Simulation summary

At the WC level, B2 NiMn (Pm-3m) (-1% uniaxial strain along [001]) shows a net magnetic moment μ of 2.1 μB/atom.

At the MACE-MPA-0 (machine-learned potential) level, MoRu2Zn (Fm-3m) shows a Voigt–Reuss–Hill shear modulus of 84.88 GPa, an E_VRH of 229.4 GPa, an elastic stiffness coefficient c11 of 317.7 GPa, an elastic stiffness coefficient c12 of 227.5 GPa, an elastic stiffness coefficient c44 of 129.5 GPa and a Voigt-Reuss-Hill Poisson ratio ν_VRH of 0.351.

According to SevenNet-0+D3(BJ) (machine-learned potential), YSeF (C2/m) has a lowest optical phonon frequency at Γ (imaginary shown as negative) of 69.17 cm^-1.

At the DFT-HSE06 level, Cl12ReTe2 (P-1) (-1.2% [001] uniaxial strain) shows a theoretical bandgap energy of 2.3 eV.

At the DFT-r2SCAN level, Co4LaSn2Y2 (C2/m) shows a mean atomic volume of 21 Å^3/atom.

At the DFT-r2SCAN level, Ag2BaGeSi (I4mm) shows a density of states within about 0.2 eV of the Fermi energy of 0.354 states/eV per atom.

At the PBEsol+D3(BJ) level, C5H13O3P (P21/c) shows a theoretical E_g^dir of 4.975 eV.

At the PET-OMat-S (machine-learned potential) level, Ni7Re (P-6m2) shows a lowest optical phonon frequency at Γ (imaginary shown as negative) of 118.5 cm^-1.

At the MACE-MPA-0 (machine-learned potential) level, Ca2O8Ta3 (C2/m) shows a lowest optical phonon frequency at Γ (imaginary shown as negative) of -44.38 cm^-1.

At the DFT-r2SCAN level, Al4As2GaSb3 (I-4m2) ((001) in-plane biaxial strain of -0.5%) (remark: doubtful) shows an electron effective mass m* of 0.20 m_e.

According to MACE-MPA-0+D3(BJ) (machine-learned potential), HLaSe (P-6m2) (remark: without LO-TO splitting) has a highest Γ-point phonon frequency of 983 cm^-1.

At the rev-vdW-DF2 level, AlB3N3As (P-6m2) shows a reflectivity at 589 nm of 27.57 %, a real part of the complex refractive index at 589 nm of 3.102, an Im(ñ) at 589 nm of 0.552, a real part of the complex refractive index at 193 nm of 2.220 and an Im(ñ) at 193 nm of 1.891.

According to DFT-PBEsol, PbTaNbV2O11 (R3m) (+1% biaxial strain in the (0001) plane) has a theoretical bandgap energy of 2.4 eV.

At the DFT-r2SCAN level, Ag5Pd4 (Immm) ((100) plane strained biaxially by +3%, remaining dimensions unchanged) shows a density of states within about 0.2 eV of the Fermi energy of 0.407 states/eV per atom, a strain energy E_s of 25.00 meV per atom and an average in-plane normal stress (+ tensile, − compressive) of 7.507 GPa.

According to DFT-r2SCAN, MgSe2Te4Zn5 (P3m1) ((0001) in-plane biaxial strain of +2.4%) has a theoretical bandgap energy of 1.3 eV.

At the PET-MAD-S 1.6 (machine-learned potential) level, rock-salt SnSb (Fm-3m) shows a bulk modulus K of 57 GPa.

At the DFT (LDA) level, Cu4GeMg2S8Si (Amm2) shows a theoretical E_g^dir of 1.113 eV.

According to DFT-HSE06, scandium phosphate (ScPO4) (P6_222) (keeping the AlPO4 lattice) has an electron effective mass m* of 0.61 m_e.

Experiment gives SiO2 (amorphous) a bulk modulus of 36.9 GPa. According to MACE-MPA-0+D3(BJ) (machine-learned potential), silica (SiO2) (C2/m) has a bulk modulus K of 261 GPa.

At the r2SCAN+SOC level, La2SbTe (Cmme) shows a theoretical bandgap energy of 0.0 eV.

At the DFT (LDA) level, PtTa2 (I4/mmm) shows a density of states within about 0.2 eV of the Fermi energy of 0.968 states/eV per atom and an average electron speed at the Fermi level of 3.885 10⁵ m/s.

At the r2SCAN+D3(BJ) level, xenon (Xe) (P6_3/mmc) shows a mean atomic volume of 61 Å^3/atom.

According to DFT-PBEsol, CsCuF6 (R-3) (+0.5% biaxial strain in the (10-10) plane) (remark: doubtful) has a hole effective mass m_h* harmonically averaged over directions of 9.278 m_e.

At the HLE17 level, hexagonal gadolinium oxide shows a net magnetic moment μ of 2.8 μB/atom.

According to DFT-HSE06, Ag3I6Rb (Cmmm) (remark: doubtful: it includes the strain energy of another functional's geometry) has a formation energy per atom of -0.5 eV/atom.

When Ag2O (Pn-3m) is measured, the volume is 17.50 Å³/atom (diffraction). At the DFT-r2SCAN level, Ag2O (Imma) shows a mean atomic volume of 16 Å^3/atom.

At the r2SCAN+rVV10 level, MnSe3V (P2_1/m) ((001) in-plane biaxial strain of +0.75%) (remark: doubtful: the gap is so narrow that the bands may be crossed or inverted) shows a theoretical E_g^dir of 0.123 eV.

According to rev-vdW-DF2, AlGa3SeTe3 (Cm) ((001) in-plane biaxial strain of -1%) has a mean atomic volume of 29 Å^3/atom.

At the MACE-MPA-0 (machine-learned potential) level, Hf4VCrN4 (Cm) shows a lowest optical phonon frequency at Γ (imaginary shown as negative) of 90.08 cm^-1.

According to DFT-r2SCAN, AuCoMgTa (P4mm) has a density of states within about 0.2 eV of the Fermi energy of 0.768 states/eV per atom and an average electron speed at the Fermi level of 3.339 10⁵ m/s.

At the DFT-HSE06 level, CoFeGe4Y2 (C2) ((001) in-plane biaxial strain of +0.75%) shows a density of states within about 0.4 eV of the Fermi energy of 0.454 states/eV per atom.

At the DFT-HSE06 level, Hg2MgTe5Zn2 (Imm2) shows a theoretical E_g^dir of 1.237 eV.